Simulation summary

Q: What does DFT (r2SCAN) give for rhombohedral BP (R-3m)?
A: The bulk-to-shear modulus ratio is 0.99, the longitudinal sound velocity vL is 11.5 km s⁻¹, the shear sound velocity is 7.57 km s⁻¹, the average sound velocity is 8.29 km s⁻¹, the θD is 1086 K and the minimum lattice thermal conductivity is 2.9 W/m·K.
Measurements on BP (F-43m) find a Debye temperature of 950 K (calorimetric, T→0 limit from published cryogenic heat capacities).

Task: estimate the r2SCAN+rVV10 result for rhombohedral La8P3S4Se (R-3m).
Answer: imaginary part of the interband dielectric function at 3 eV 4.8 and imaginary part of the interband dielectric function at 5 eV 6.0

Task: estimate the r2SCAN+rVV10 result for monoclinic C4H12AlLi (P2_1/c).
Answer: nearest-neighbour bond length d(C–H) 1.10 Å, nearest-neighbour bond length d(Al–C) 2.00 Å and nearest-neighbour bond length d(Li–C) 2.21 Å

Task: estimate the r2SCAN+rVV10 result for monoclinic La6P2STe3 (C2/m).
Answer: worst-axis ρ0λ 45.4 ×10⁻¹⁶ Ω m²

Q: What does DFT (r2SCAN) give for trigonal F9PdRb3Zn2 (P-3m1)?
A: The V/N is 14.5 Å3/atom.

Task: estimate the r2SCAN+U+rVV10 result for monoclinic Cl6CoRbSc (C2).
Answer: electron band mass 25.00 m_0

Task: estimate the r2SCAN+rVV10 result for triclinic C7H8N2O4 (P-1).
Answer: average QTAIM charge of C 0.75 e, average QTAIM charge of H 0.31 e, average QTAIM charge of O -1.25 e and average QTAIM charge of N -1.37 e

Task: estimate the DFT (r2SCAN) result for Ti6CrIr5 (Cmmm).
Answer: nearest-neighbour bond length d(Ti–Cr) 2.63 Å and nearest-neighbour bond length d(Ti–Ir) 2.64 Å

Task: estimate the r2SCAN+U result for tetragonal CaMnO3 (I4/mmm).
Answer: E_above_hull 32 meV per atom and density ρ 4.60 g/cm^3

Q: What does DFT (r2SCAN) give for orthorhombic NbO3Sr (Imma)?
A: The reflectance at 450 nm is 4 %, the reflectance at 550 nm is 14 %, the reflectance at 633 nm is 74 % and the reflectance at 650 nm is 77 %.

Q: What does hybrid DFT (HSE06) give for C6H16Cl2N4O10 (P21/c)?
A: The computed direct band gap is 5.34 eV and the computed band-gap energy (incl. SOC) is 5.34 eV.

Task: estimate the DFT (r2SCAN) result for tetragonal BaNi2Zn9 (I4_1/amd).
Answer: average QTAIM charge of Ba 1.16 e, average QTAIM charge of Ni -0.46 e and average QTAIM charge of Zn -0.03 e